crystal; space group; case; functional; calculated lowest direct band-gap energy E_dir [eV]; expt.
Hf2N2S; P63/mmc; -; HSE06@PBE; 2.965; -
HfZrTiGeO8; I-4; -; PBEsol+U; 3.899; -
cubic BP; -; (001) plane strained biaxially by +1.6%; DFT-PBE; 3.131; BP (F-43m): smallest direct gap 4.25 eV (film, photo- and electroreflectance)
trigonal ZnCdSSe; P3m1; -; HSE06@PBE; 1.656; Cd0.5Zn0.5S0.5Se0.5 (wurtzite, P63mc): band gap 2.45 eV (film, 300 K, optical transmission)
matlockite (PbFCl); P4/nmm; at 2 GPa; DFT-PBE; 3.549; PbFCl (P4/nmm) at ambient pressure: band gap 5.2 eV (single crystal, reflection spectroscopy)
monoclinic GeSn₃Si₂N₈; C2; (001) plane strained biaxially by +1.5%; DFT-PBEsol; 1.132; -
NaCl-type CsCl; -; at 3 GPa; GW (G0W0@PBE); 7.795; CsCl (Pm-3m) at ambient pressure: band gap 8.3 eV
orthorhombic Si₂CN₄; Aea2; (001) plane strained biaxially by +2.4%; PW91; 4.098; -
MgZnTe2; P3m1; -; DFT-PBEsol; 1.268; -
trigonal Bi₂Mg₂Ba; P3̄m1; uniaxial [0001] strain of -1.2%; HSE06@PBE; 1.314; -
zinc-blende AlP; F-43m; -; HSE06@PBE; 4.147; smallest direct gap 3.6 eV (298 K, at zone centre)
hexagonal Y₃CuS₃TeSe; P6̄; -; DFT-PBE; 1.711; -
8H-ZnS; -; -; DFT-HSE06; 3.496; band gap 3.83 eV (8H)
tetragonal B₂SbAs; P4̄m2; -; DFT-r2SCAN; 1.015; -
rhombohedral MgBaC₂O₆; R3̄m; +2.25% equibiaxial strain in (101̄0), other strain components zero; DFT-PBE; 4.129; -
rutile HfO₂; -; uniaxial [110] strain of +1%; HSE06@PBE; 5.795; unstrained HfO2 (phase not stated): smallest direct gap 5.9 eV